First-principles data

| Crystal | Space group | Case | Theory | Remark | Result | experiment |
|---|---|---|---|---|---|---|
| In3AsSb2 | P63mc | - | PET-OMat-S (machine-learned potential) | - | volume 34 Å³ per atom | - |
| beryllium sulfide | R-3m | - | rVV10 | - | highest zone-center phonon frequency of the computed cell 656.8 cm-1 | - |
| NbIrZn | Cmcm | - | DFT-r2SCAN | without LO-TO splitting | top zone-centre optical mode 260 cm-1 | - |
| Ca2In | I4/mmm | - | rSCAN | - | volume 33 Å³ per atom | Ca2In (Pnma): volume = 32.53 Å³/atom (diffraction) |
| ZrSe2I2 | C2/m | - | optB88-vdW | - | reciprocal of the direction-averaged inverse hole effective mass 1.496 mₑ | - |
| PdPtAgGa | I4/mmm | - | DFT-PBEsol | - | volume 15 Å³ per atom | - |
| Y3InN | Pm-3m | +2.25% biaxial strain in the (001) plane, other dimensions held | DFT-PBEsol | - | resistivity ρ at 300 K 26 uOhm cm | - |
| PdAl | P213 | - | DFT-HSE06 | - | density of states within about 0.2 eV of the Fermi energy 0.209 states/eV per atom | - |
| Zr4PdAg | Cmmm | - | SevenNet-l3i5 (machine-learned potential) | - | E_form -0.3 eV atom⁻¹ | - |
| MgK2ZnF6 | Fm-3m | - | DFT-PBEsol | - | calculated bandgap energy 5.6 eV | - |
| KAuSe2 | P4/mbm | - | BEEF-vdW | - | volume 30 Å³ per atom | volume = 27.16 Å³/atom (diffraction) |
| InAl2PAs2 | I-4m2 | - | DFT (LDA) | - | volume 23 Å³ per atom | - |